Simulation summary

PBE+rVV10L run on Mg3ZnO4 (R-3m), -2.25% biaxial strain in the (10-10) plane finished: computed electronic band gap = 3.5 eV
DFT (PBEsol) run on Nb3CN2 (Immm, No. 71) finished: computed electronic band gap = 0.0 eV
DFT (PBE) run on TaNbRu2 (P4/mmm), +1.5% biaxial strain in the (100) plane finished: computed electronic band gap = 0.0 eV
HSEsol run on Cs4TiSnCl12 (P4/mmm, No. 123), at 0.5 gigapascals finished: computed electronic band gap = 3.7 eV
revTPSS run on MgCd2O3 (P3m1, No. 156) finished: computed electronic band gap = 0.2 eV
BLYP run on hcp lanthanum metal, biaxially strained by +0.8% in the (0001) plane finished: computed electronic band gap = 0.0 eV [measured: unstrained La (Fm-3m): band gap = 0 eV (a metal, no gap)]
PW91 run on Cd3ZnTe4 (Cm) finished: computed electronic band gap = 0.7 eV
DFT (r2SCAN) run on TaWS4, 2D slab finished: computed electronic band gap = 0.0 eV
HSEsol run on Ge5SiN8 (Pm, No. 6) finished: computed electronic band gap = 4.0 eV
DFT-LDA run on CdSnS3 (R3m, No. 160), +3% uniaxial deformation along [1-100], cell otherwise fixed finished: computed electronic band gap = 0.0 eV
HSE06@PBE run on W4S7Te (Cm), +1.6% uniaxial strain along [100], other dimensions held finished: computed electronic band gap = 1.3 eV
GFN1-xTB (tight binding) run on TiSSe, 2D slab, +2.4% in-plane uniaxial strain perpendicular to the shortest lattice vector finished: computed electronic band gap = 0.2 eV
GW (G0W0@PBE) run on HfSSe (P3m1) finished: computed electronic band gap = 1.3 eV
HSE06@PBE run on LaLuAl2O6 (Fm-3m, No. 225) finished: computed electronic band gap = 5.0 eV
GW (G0W0@PBE) run on 3R-MoSe2 (R3m), -1% biaxial strain in the (0001) plane finished: computed electronic band gap = 1.1 eV [measured: MoSe2 (R3m): optical gap = 1.54 eV (nanostructure, 1 layer, photoluminescence)]
DFT (PBE) run on cubic cesium lead trifluoride finished: computed electronic band gap = 2.7 eV